Calculated properties

When BiCaLi (Pnma, No. 62) is calculated with G0W0 with spin-orbit coupling, the theoretical energy band gap is 1.01 eV.
We ran r2SCAN+rVV10 on Al2Ni6B (Fm-3m, No. 225) and found that its theoretical energy band gap is 0.00 eV.
When MgZn2Te2Se (Cmc21) (start: r²SCAN) is calculated with GW (G0W0 from r2SCAN), the theoretical energy band gap is 3.13 eV.
We ran rev-vdW-DF2 on orthorhombic palladium disulfide and found that its theoretical energy band gap is 0.00 eV. As measured, it has a band gap of 0.7 eV.
When In2SnS (I-42d) is calculated with QSGW, the theoretical energy band gap is 0.25 eV.
We ran HSE06 hybrid DFT on NbSr2N3 (C2/c, No. 15) and found that its theoretical energy band gap is 3.36 eV.
We ran r2SCAN meta-GGA on Ga2La (P6/mmm, No. 191) and found that its theoretical energy band gap is 0.00 eV. As measured, Ga2La (P6/mmm) has a band gap of 0 eV (a metal, no gap).
We ran GW (G0W0 from r2SCAN) on wolframite-type ScNbO4 (P2/c) (start: r²SCAN) and found that its theoretical energy band gap is 5.57 eV. In experiments on ScNbO4 (P2/c), the band gap is 4.8 eV (monoclinic wolframite-type, powder, UV-vis diffuse reflectance).
We ran HSE06 hybrid DFT on BaIn2Te2Se2 (Cccm) and found that its theoretical energy band gap is 2.33 eV.
When AlIn2N3 (Cmc21, No. 36) is calculated with HSE06 hybrid DFT, the theoretical energy band gap is 2.10 eV.
We ran r2SCAN meta-GGA on Y3Ni4Si4 (Immm) and found that its theoretical energy band gap is 0.00 eV.
We ran G0W0 with spin-orbit coupling on Mg3Hg2Se5 (Imm2) and found that its theoretical energy band gap is 2.19 eV.
We ran rev-vdW-DF2 on Ga8Ge3SbBr32 (C2/m) and found that its theoretical energy band gap is 0.59 eV.
We ran DD-r2SCANH with spin-orbit coupling on In2Mg2Se5 (P-3m1, No. 164) and found that its theoretical energy band gap is 1.76 eV.
When MgHg2ZnSe4 (I-4) is calculated with HSE06 hybrid DFT, the theoretical energy band gap is 1.35 eV.
We ran HSE06 hybrid DFT on Zr2Lu2O7 (C2/m, No. 12) and found that its theoretical energy band gap is 5.82 eV.
When spinel tritin tetranitride (Fd-3m, No. 227) is calculated with HSE06 hybrid DFT, the theoretical energy band gap is 1.77 eV. Experiment gives Sn3N4 (Fd-3m) a band gap of 1.6 eV (γ, spinel, direct, approximate).
When CdLu2O4 (Fd-3m, No. 227) is calculated with HSE06 hybrid DFT, the theoretical energy band gap is 3.82 eV.
When 6H-perovskite MgBa3Sb2O9 is calculated with HSE06 hybrid DFT, the theoretical energy band gap is 4.91 eV.
We ran HSEsol on LuCaNaF6 (Imm2, No. 44) and found that its theoretical energy band gap is 8.98 eV.
When ordered Hg0.5Cd0.5Te (P-4m2, No. 115) is calculated with G0W0 with spin-orbit coupling, the theoretical energy band gap is 0.49 eV.
We ran HSE06 hybrid DFT on BeAg2SiO4 (Pca21, No. 29) and found that its theoretical energy band gap is 2.33 eV.
We ran r2SCAN+rVV10 on sulvanite-type copper tantalum telluride and found that its theoretical energy band gap is 1.26 eV.
We ran HSE06 hybrid DFT on Ru15ZnC64O64 (C2/m, No. 12) and found that its theoretical energy band gap is 2.80 eV.